{"formula": "CaMgGeO4 olivine", "xc": "r2SCAN", "V/N [Å3/atom]": 12.8}
{"formula": "In5Bi3", "sg": "I4/mcm", "case": "no spin", "xc": "r²SCAN+rVV10", "V/N [Å3/atom]": 28.2}
{"formula": "GaVO3", "sg": "P63/mmc, #194", "xc": "r²SCAN+U", "V/N [Å3/atom]": 10.4}
{"formula": "CuGa2(SeO3)4", "sg": "P21/c, #14", "xc": "r²SCAN+U+rVV10", "V/N [Å3/atom]": 13.5}
{"formula": "Fe5GaAl2", "sg": "P4/mmm, #123", "xc": "r2SCAN", "V/N [Å3/atom]": 11.6}
{"formula": "MgNi3Si2", "sg": "P63/mmc, #194", "xc": "PBEsol", "V/N [Å3/atom]": 12.2}
{"formula": "Li2CoO2F", "sg": "P-3m1, #164", "xc": "r²SCAN+U", "V/N [Å3/atom]": 7.9}
{"formula": "KScS2", "sg": "R-3m", "experimental value": "volume = 22.76 Å³/atom (292 K, diffraction)", "xc": "r²SCAN+rVV10", "V/N [Å3/atom]": 22.7}
{"formula": "V3SCl7", "sg": "P3m1, #156", "xc": "r²SCAN+rVV10", "V/N [Å3/atom]": 21.3}
{"formula": "ordered CdSe0.5S0.5", "sg": "I-42d, #122", "xc": "r²SCAN+rVV10", "V/N [Å3/atom]": 26.6}